Computed values

Task: estimate the DFT (r2SCAN) result for Si3Y2Zn (space group Fddd).
Answer: ΔEf -0.69 eV per atom

Task: estimate the hybrid DFT (HSE06) result for CdN2Si (space group Pmc2_1).
Answer: average volume per atom 11.8 Å3/atom

Q: What does DFT (r2SCAN) give for GdIn5Pt2Sn2 (space group I4/mmm)?
A: The computed band gap is 0.00 eV.

Task: estimate the DFT (r2SCAN) result for Mo2Ta5W5 (space group C2/m).
Answer: mass density 16.80 g/cc, formation energy with respect to competing phases 28 meV atom⁻¹, cohesive energy 7.69 eV per atom and N(EF) 0.51 per eV per atom

Q: What does the study of doping limits (r2SCAN, against HSE06's band edges) give for CuInSeS (space group I212121)?
A: The E_CBM − E_pin for n-type doping is -0.23 eV, the p-type dopability limit above the valence band edge is -0.15 eV and the higher of the two doping limits, each measured into the gap from its band edge is -0.15 eV.

Task: estimate the DFT (r2SCAN) result for a (101) slab of Ba2Ge2MnO7 (space group P-42_1m).
Answer: γ_surf 0.79 J m⁻²

Task: estimate the DFT (r2SCAN) result for ZrNi4P2 (space group P42/mnm).
Answer: mass density 7.64 g/cc, formation energy with respect to competing phases -20 meV atom⁻¹, cohesive energy 5.29 eV per atom and N(EF) 0.82 per eV per atom

Task: estimate the r2SCAN+rVV10 result for Ag3NO3Se (space group P2_13).
Answer: magnetic moment 0.00 μB per atom

Q: What does DFT (r2SCAN) give for interstitial C in IrGe (space group Pnma)?
A: The binding energy of an extra carbon atom to the host lattice is -2.18 eV, the V(host + one C atom) − V(host) is 6.4 Å^3 and the change in total magnetization of the cell upon insertion of one C atom is 0.00 Bohr magnetons.

Q: What does RPBE give for AlGeSb (space group P-3m1) (remark: −0.14 eV on another face)?
A: The ΔE_CO* (RPBE) is -0.50 eV.

Q: What does DFT (r2SCAN) give for Si at an interstitial site (Si_i) in Gd2O15W4 (space group P2_1/c)?
A: The V(host + one Si atom) − V(host) is -13.4 Å^3 and the change in total magnetization of the cell upon insertion of one Si atom is 2 Bohr magnetons.

Task: estimate the r2SCAN+rVV10 result for a neutral Sm vacancy in Na3SmBr6 (space group R3) (Sm-rich).
Answer: defect formation enthalpy ΔHf 10.65 eV

Q: What does hybrid DFT (HSE06) give for La2O7Sc2Sr (space group I4/mmm)?
A: The computed band gap is 4.98 eV.

Q: What does derived from r2SCAN, and from the RPA on the lowest face (on RPBE's orbitals, with r2SCAN's relaxation) give for HScSn (space group P-6m2)?
A: The Griffith fracture toughness (RPA) is 0.498 MPa √m.

Q: What does DFT (r2SCAN) give for N4ScTi3 (space group C2/m)?
A: The mass density is 5.14 g/cc, the formation energy with respect to competing phases is 9 meV atom⁻¹, the cohesive energy is 6.65 eV per atom and the N(EF) is 0.39 per eV per atom.

Task: estimate the r2SCAN, against HSE06's band edges result for a Pb substitutional on Zn (PbZn) in GeP4SiZn2 (space group I-4).
Answer: donor ionization energy ΔED from the conduction band edge 0.58 eV and ionisation energy of the defect's deepest level with respect to the closer band edge 0.83 eV

Q: What does r2SCAN+rVV10 give for triclinic BNdO3?
A: The average volume per atom is 11.9 Å3/atom.
Experimentally, it has a volume of 12.10 Å³/atom (293 K, diffraction).

Q: What does hybrid DFT (HSE06) give for S4SnZn2 (space group I-42m)?
A: The computed band gap is 2.89 eV.

Q: What does DFT (r2SCAN) give for a (21-30) slab of NTa (space group P-62m)?
A: The γ_surf is 3.07 J m⁻².

Task: estimate the DFT (r2SCAN) result for Ir2SmTi2 (space group I4/mmm).
Answer: compression modulus 153 GPa

Task: estimate the RPBE result for the (10-10) surface of AlIr2O6 (space group P321).
Answer: ΔE_O (RPBE) 1.926 eV, ΔE_OOH* (RPBE) 3.20 eV and RPBE adsorption energy of O relative to that of OOH -1.28 eV

Q: What does optB86b-vdW give for SeSi (space group Cmc2_1)?
A: The ΔEf is -0.26 eV per atom.

Task: estimate the r2SCAN+rVV10 result for AsBeNa (space group P6_3/mmc).
Answer: ΔEf -0.53 eV per atom

Q: What does the study of adsorption in the RPA (on RPBE's orbitals and structures) give for a (11-21) slab of NNi3 (space group P6_322)?
A: The RPA energy of atop CO relative to its most stable non-atop site is 0.00 eV.